- LiBaAs [P63/mmc]: PET-OMAD-S (machine-learned potential) shear modulus (Hill average) 25.93 GPa, Young's modulus (Hill average) 62.89 GPa, elastic constant C11 73.84 GPa, elastic constant C12 15.56 GPa, elastic constant C13 24.34 GPa, elastic constant C33 53.61 GPa
- rock-salt PbTe [Fm-3m]: DFT (PBEsol) shear modulus (Hill average) 27.55 GPa, Young's modulus (Hill average) 68.67 GPa, elastic constant C11 126.7 GPa, elastic constant C12 4.36 GPa, elastic constant C44 15.08 GPa; vs observed: shear modulus 21.1 GPa (300 K, from measured sound speeds, ultrasonic pulse-echo), Young's modulus 54.1 GPa (300 K, ultrasonic pulse-echo), C11 107.2 GPa (single crystal, 298 K, adiabatic), C12 7.64 GPa (single crystal, 303.2 K), C44 13 GPa (302 K, ultrasonic pulse-echo)
- vacancy-ordered double perovskite rubidium hexabromostannate [Fm$\bar{3}$m, cubic]: DFT (PBEsol) shear modulus (Hill average) 6.59 GPa, Young's modulus (Hill average) 16.89 GPa, elastic constant C11 18.82 GPa, elastic constant C12 9.86 GPa, elastic constant C44 8.54 GPa; vs observed: C11 19 GPa (Brillouin scattering / ultrasonics), C12 10.4 GPa (Brillouin scattering / ultrasonics), C44 8.4 GPa (Brillouin scattering / ultrasonics)
- cubic zirconium monocarbide: PET-MAD-S 1.6 (machine-learned potential) shear modulus (Hill average) 155.4 GPa, Young's modulus (Hill average) 374.0 GPa, elastic constant C11 450.6 GPa, elastic constant C12 90.10 GPa, elastic constant C44 140.7 GPa, Poisson's ratio (Hill average) 0.203; vs observed: shear modulus 178 GPa (B1, 300 K), Young's modulus 400 GPa (B1), C11 472 GPa (single crystal, 298 K, carbon-deficient, ZrC0.89 to ZrC0.94), C12 98.7 GPa (cubic, single crystal, 298 K), C44 159 GPa (rock salt, single crystal), Poisson's ratio 0.196 (cubic, polycrystal, 293 K)
- TiWIrAl [F$\bar{4}$3m, cubic]: PET-MAD-S 1.6 (machine-learned potential) shear modulus (Hill average) 52.44 GPa, Young's modulus (Hill average) 145.2 GPa, elastic constant C11 239.2 GPa, elastic constant C12 194.2 GPa, elastic constant C44 91.23 GPa, Poisson's ratio (Hill average) 0.384
- L12 LaTl3 [Pm-3m]: PET-OMAD-S (machine-learned potential) shear modulus (Hill average) 18.95 GPa, Young's modulus (Hill average) 50.19 GPa, elastic constant C11 66.74 GPa, elastic constant C12 37.97 GPa, elastic constant C44 22.80 GPa, Poisson's ratio (Hill average) 0.324
- KF [Fm-3m]: DFT (PBEsol) shear modulus (Hill average) 18.41 GPa, Young's modulus (Hill average) 46.84 GPa, elastic constant C11 72.69 GPa, elastic constant C12 15.09 GPa, elastic constant C44 13.53 GPa, highest zone-centre vibration of the computed cell 203.9 cm⁻¹; vs observed: shear modulus 16 GPa, Young's modulus 41 GPa, C11 65 GPa (cubic, single crystal, 298 K), C12 14.27 GPa (single crystal, 298 K), C44 12.5 GPa (rocksalt)
- zinc(II) oxide (ZnO) [F$\bar{4}$3m, cubic], +1% (111) biaxial strain: DFT (PBEsol) shear modulus (Hill average) 40.21 GPa, Young's modulus (Hill average) 110.1 GPa, energy relative to the unstrained cell 1.294 meV/atom, mean in-plane stress, positive in tension 2.456 GPa, Poisson's ratio (Hill average) 0.369; vs observed: unstrained ZnO (P63mc): shear modulus 45.6 GPa (polycrystal, 298 K), Poisson's ratio 0.345 (isotropic average of measured elastic constants); unstrained ZnO (wurtzite, P63mc): Young's modulus 124 GPa (Voigt average from measured single-crystal stiffnesses)
- nickel monoaluminide (NiAl) [R$\bar{3}$m, rhombohedral]: PET-OMAD-S (machine-learned potential) shear modulus (Hill average) 61.54 GPa, Young's modulus (Hill average) 163.1 GPa, elastic constant C11 187.7 GPa, elastic constant C12 139.6 GPa, elastic constant C44 113.2 GPa, highest zone-centre vibration of the computed cell 329.4 cm⁻¹; vs observed: NiAl (Pm-3m): Young's modulus 184 GPa (single crystal, aggregate average of measured single-crystal constants); NiAl (Pm-3m): shear modulus 76 GPa
- TaAgCuAl [P4mm, tetragonal]: SevenNet-0 (machine-learned potential) (remark: doubtful: it relaxed to a cell whose proportions differ from the given one's by over 8%) shear modulus (Hill average) 38.56 GPa, Young's modulus (Hill average) 107.0 GPa, elastic constant C11 171.1 GPa, elastic constant C12 147.8 GPa, elastic constant C13 149.8 GPa, elastic constant C33 192.0 GPa
- AlB2-type YB2 [P6/mmm]: PET-OMAD-S (machine-learned potential) shear modulus (Hill average) 139.6 GPa, Young's modulus (Hill average) 321.5 GPa, elastic constant C11 329.1 GPa, elastic constant C12 50.50 GPa, elastic constant C13 78.29 GPa, elastic constant C33 312.6 GPa
- AlPb$_3$ [Pm$\bar{3}$m, cubic]: EAM (force field) shear modulus (Hill average) 13.65 GPa, Young's modulus (Hill average) 37.76 GPa, highest zone-centre vibration of the computed cell 116.8 cm⁻¹, Poisson's ratio (Hill average) 0.384, longitudinal speed of sound in a polycrystal 2.710 km/s, transverse speed of sound in a polycrystal 1.178 km/s
- monoclinic gallium sesquisulfide: DFT (PBEsol) shear modulus (Hill average) 25.36 GPa, Young's modulus (Hill average) 61.56 GPa, Poisson's ratio (Hill average) 0.214, longitudinal speed of sound in a polycrystal 4.347 km/s, transverse speed of sound in a polycrystal 2.623 km/s, elastic Debye temperature 311.8 K
- rock-salt MgSe [Fm-3m], +1.8% shear strain between [110] and [001]: DFT (PBEsol) shear modulus (Hill average) 44.34 GPa, Young's modulus (Hill average) 108.4 GPa, energy relative to the unstrained cell 0.880 meV/atom, shear stress 0.773 GPa, Poisson's ratio (Hill average) 0.222
- SrMgO$_2$ [P4/mmm, tetragonal]: PBEsol+D3(BJ) shear modulus (Hill average) 80.49 GPa, Young's modulus (Hill average) 196.7 GPa, Poisson's ratio (Hill average) 0.222, longitudinal speed of sound in a polycrystal 7.161 km/s, transverse speed of sound in a polycrystal 4.282 km/s, elastic Debye temperature 590.9 K
- zinc-blende ZnSe [F-43m]: PET-OMAD-S (machine-learned potential) shear modulus (Hill average) 27.90 GPa, Young's modulus (Hill average) 72.82 GPa, elastic constant C11 85.20 GPa, elastic constant C12 50.91 GPa, elastic constant C44 38.65 GPa, Poisson's ratio (Hill average) 0.305; vs observed: shear modulus 28.9 GPa (polycrystal, ultrasonic pulse-echo overlap), Young's modulus 69.6 GPa, C11 82.6 GPa (298 K), C12 51.5 GPa (cubic), C44 40.2 GPa (cubic), Poisson's ratio 0.28 (zinc blende)
- Y$_3$Ag$_2$Ir [P$\bar{3}$m1, trigonal]: PET-OMAD-S (machine-learned potential) shear modulus (Hill average) 34.88 GPa, Young's modulus (Hill average) 92.85 GPa, highest zone-centre vibration of the computed cell 171.7 cm⁻¹, energy of mixing from YIr and YAg in the Pm-3m structure -38.20 meV/atom, Poisson's ratio (Hill average) 0.331, longitudinal speed of sound in a polycrystal 3.980 km/s
- InGaP2 [P3m1]: DFT (PBEsol) shear modulus (Hill average) 39.28 GPa, Young's modulus (Hill average) 100.0 GPa, elastic constant C11 127.3 GPa, elastic constant C12 48.96 GPa, elastic constant C13 37.54 GPa
- MgZn$_3$Se$_4$ [P$\bar{4}$3m, cubic]: PET-OMAD-S (machine-learned potential) shear modulus (Hill average) 23.46 GPa, Young's modulus (Hill average) 61.89 GPa, highest zone-centre vibration of the computed cell 296.2 cm⁻¹, energy of mixing from ZnSe and MgSe in the F-43m structure 11.89 meV/atom, Poisson's ratio (Hill average) 0.319, longitudinal speed of sound in a polycrystal 4.299 km/s
- Sn3Si5 [P-43m]: GFN1-xTB (tight binding) shear modulus (Hill average) 25.63 GPa, Young's modulus (Hill average) 68.79 GPa, highest zone-centre vibration of the computed cell 436.4 cm⁻¹, energy of mixing from Sn and Si in the Fd-3m structure 145.1 meV/atom, Poisson's ratio (Hill average) 0.342, Vickers hardness (empirical estimate) 3.869 GPa
- LaScInN$_3$ [I4mm, tetragonal]: PET-MAD-S 1.6 (machine-learned potential) shear modulus (Hill average) 68.60 GPa, Young's modulus (Hill average) 176.1 GPa, elastic constant C11 274.0 GPa, elastic constant C12 45.87 GPa, elastic constant C13 98.56 GPa, elastic constant C33 188.5 GPa
- rock-salt yttrium mononitride: PET-OMAD-S (machine-learned potential) shear modulus (Hill average) 121.2 GPa, Young's modulus (Hill average) 289.1 GPa, elastic constant C11 329.0 GPa, elastic constant C12 70.61 GPa, elastic constant C44 116.2 GPa, Poisson's ratio (Hill average) 0.193
- rock-salt lead(II) selenide [Fm$\bar{3}$m, cubic], external pressure of 8 GPa: PET-OMAD-S (machine-learned potential) shear modulus (Hill average) 25.91 GPa, Young's modulus (Hill average) 70.52 GPa, elastic constant C11 219.2 GPa, elastic constant C12 17.32 GPa, elastic constant C44 5.17 GPa, Poisson's ratio (Hill average) 0.361; vs observed: PbSe (Fm-3m) at ambient pressure: shear modulus 25.3 GPa (300 K, ultrasonic pulse-echo), Young's modulus 64.3 GPa (polycrystal, resonant ultrasound spectroscopy), C11 123.7 GPa (300 K), C12 19 GPa (300 K), C44 15.91 GPa (298 K), Poisson's ratio 0.28
- Hg$_2$ZnTe$_3$ [I$\bar{4}$m2, tetragonal]: DFT-LDA shear modulus (Hill average) 17.07 GPa, Young's modulus (Hill average) 46.01 GPa, elastic constant C11 77.09 GPa, elastic constant C12 30.26 GPa, elastic constant C13 43.51 GPa, elastic constant C33 64.00 GPa
- AlB$_3$N$_4$ [P$\bar{4}$3m, cubic], under +3.38% shear between [110] and [001]: DFT (PBEsol) shear modulus (Hill average) 242.8 GPa, Young's modulus (Hill average) 579.2 GPa, energy relative to the unstrained cell 7.340 meV/atom, shear stress 9.974 GPa, Poisson's ratio (Hill average) 0.193
- K [Fm-3m]: PET-OMAD-S (machine-learned potential) shear modulus (Hill average) 1.09 GPa, Young's modulus (Hill average) 2.95 GPa, energy relative to the bcc structure -1.24 meV/atom, Poisson's ratio (Hill average) 0.346; vs observed: K (bcc, Im-3m): shear modulus 1.3 GPa, Young's modulus 3.6 GPa, Poisson's ratio 0.35
- rock-salt SnTe [Fm-3m], at 1.5 GPa: PET-OMAD-S (machine-learned potential) shear modulus (Hill average) 22.05 GPa, Young's modulus (Hill average) 57.60 GPa, elastic constant C11 139.6 GPa, elastic constant C12 4.51 GPa, elastic constant C44 7.96 GPa, Poisson's ratio (Hill average) 0.306; vs observed: SnTe (Fm-3m) at ambient pressure: shear modulus 20.8 GPa (isotropic average of measured elastic constants), Young's modulus 51.2 GPa (ultrasonic pulse echo), C11 112.5 GPa (298 K), C12 7.5 GPa (298 K), C44 11.72 GPa (298 K), Poisson's ratio 0.3 (ultrasonic pulse echo)
- CsInSe$_2$ [I4/mcm, tetragonal]: PET-OMAD-S (machine-learned potential) shear modulus (Hill average) 11.19 GPa, Young's modulus (Hill average) 28.17 GPa, elastic constant C11 34.70 GPa, elastic constant C12 8.21 GPa, elastic constant C13 6.27 GPa, elastic constant C33 71.57 GPa
- Nb$_3$Ir [Pm$\bar{3}$n, cubic]: PET-OMAD-S (machine-learned potential) shear modulus (Hill average) 85.28 GPa, Young's modulus (Hill average) 224.8 GPa, elastic constant C11 358.0 GPa, elastic constant C12 129.7 GPa, elastic constant C44 70.07 GPa, Poisson's ratio (Hill average) 0.318
- rock-salt rubidium bromide: DFT (PBEsol) shear modulus (Hill average) 6.94 GPa, Young's modulus (Hill average) 17.87 GPa, elastic constant C11 33.66 GPa, elastic constant C12 4.12 GPa, elastic constant C44 3.96 GPa, highest zone-centre vibration of the computed cell 90.17 cm⁻¹; vs observed: shear modulus 6.46 GPa, Young's modulus 17 GPa (polycrystal, 298 K), C11 31.7 GPa (rock-salt, single crystal, 300 K), C12 4.74 GPa (NaCl structure, single crystal, 4.2 K, adiabatic), C44 3.8 GPa (cubic, single crystal, 300 K)
- antifluorite rubidium selenide: DFT-LDA shear modulus (Hill average) 7.19 GPa, Young's modulus (Hill average) 19.08 GPa, elastic constant C11 29.40 GPa, elastic constant C12 12.82 GPa, elastic constant C44 6.54 GPa
- HfSiS [P4/nmm, tetragonal]: PET-OMAD-S (machine-learned potential) shear modulus (Hill average) 86.90 GPa, Young's modulus (Hill average) 215.0 GPa, elastic constant C11 243.3 GPa, elastic constant C12 96.67 GPa, elastic constant C13 78.63 GPa, elastic constant C33 234.4 GPa